Computed values

Calculations on MoIn$_{31}$Sn$_{15}$SbTe$_{16}$ (P1) with r2SCAN+rVV10 yield a K$_0$ of 38 GPa. Calculations on ScInO$_2$ (R$\bar{3}$m) with r2SCAN yield a K$_0$ of 130 GPa. With r2SCAN, we obtain for YSc$_2$Mo$_4$Ge$_2$Si$_2$ (Immm) a K$_0$ of 138 GPa. With PBEsol, we obtain for K$_2$BeF$_4$ (Pnma) a K$_0$ of 31 GPa. With r2SCAN+rVV10, we obtain for K$_2$Ta$_3$Ru$_8$In$_2$Sn$_5$ (P$\bar{4}$m2) a K$_0$ of 33 GPa. Calculations on InGa$_3$O$_6$ (Cm) with r2SCAN+rVV10 yield a K$_0$ of 65 GPa. Calculations on Pt$_2$ZnGa (I4/mmm) with r2SCAN yield a K$_0$ of 194 GPa. With r2SCAN+rVV10, we obtain for LiTlCd$_2$Te$_4$ (I$\bar{4}$2m) a K$_0$ of 33 GPa. Calculations on CsBiHf$_2$S$_6$ (Pnma) with r2SCAN+rVV10 yield a K$_0$ of 31 GPa. With r2SCAN+rVV10, we obtain for H2SiCO (P-62m) a K$_0$ of 26 GPa. With r2SCAN+rVV10, we obtain for AcSBr (Pbca) a K$_0$ of 40 GPa. Calculations on Zr$_2$In (P6$_3$/mmc) with r2SCAN yield a K$_0$ of 104 GPa. Calculations on Hf$_2$GaAl (P2$_1$/c) with r2SCAN yield a K$_0$ of 126 GPa. With r2SCAN, we obtain for LaCdB$_5$O$_{10}$ (P2$_1$/c) a K$_0$ of 149 GPa. With r2SCAN, we obtain for YMg$_2$Au (Cmcm) a K$_0$ of 65 GPa. With r2SCAN, we obtain for Ti$_2$Os$_3$Si (P$\bar{3}$m1) a K$_0$ of 285 GPa. With r2SCAN, we obtain for CaNi$_{48}$Rh$_{15}$ (P$\bar{6}$m2) a K$_0$ of 212 GPa. Calculations on Ba$_4$ZrW$_2$O$_{12}$ (R$\bar{3}$m) with r2SCAN yield a K$_0$ of 102 GPa. With r2SCAN+U, we obtain for V$_2$WO$_8$ (P$\bar{3}$m1) a K$_0$ of 44 GPa. Calculations on La$_2$GeS (R$\bar{3}$m) with r2SCAN yield a K$_0$ of 64 GPa. With r2SCAN, we obtain for Mg4Rh3Pt9 (Pm-3m) a K$_0$ of 203 GPa. Calculations on Hf$_2$ZrSe$_6$ (P$\bar{3}$m1) with r2SCAN+D4 yield a K$_0$ of 29 GPa. With r2SCAN, we obtain for AuSnO4 (Cmmm) a K$_0$ of 202 GPa. With r2SCAN, we obtain for Y$_{10}$Pt$_5$Bi (Aea2) a K$_0$ of 71 GPa. With r2SCAN+U, we obtain for Ni$_2$GeO$_4$ (Pnma) a K$_0$ of 151 GPa. Experimentally, Ni2GeO4 (Fd-3m) has a bulk modulus of 203 GPa. Calculations on V3Pd22In7 (Cmmm) with r2SCAN yield a K$_0$ of 158 GPa. With PBEsol, we obtain for Ta$_2$VB$_6$ (P6/mmm) a K$_0$ of 310 GPa. Calculations on HfTi$_2$C$_2$ (P$\bar{3}$m1) with r2SCAN yield a K$_0$ of 159 GPa. Calculations on ScHSe (P$\bar{6}$m2) with PBEsol yield a K$_0$ of 102 GPa. Calculations on MgTa2O6 (P321) with r2SCAN yield a K$_0$ of 154 GPa. In the lab, MgTa2O6 (P42/mnm) shows a bulk modulus of 205.8 GPa (powder, high-pressure synchrotron X-ray diffraction). Calculations on HfZrO$_4$ (P$\bar{4}$m2) with r2SCAN yield a K$_0$ of 195 GPa. With r2SCAN+rVV10, we obtain for MoGa$_6$Al$_7$Sb$_6$As$_7$O (P1) a K$_0$ of 59 GPa.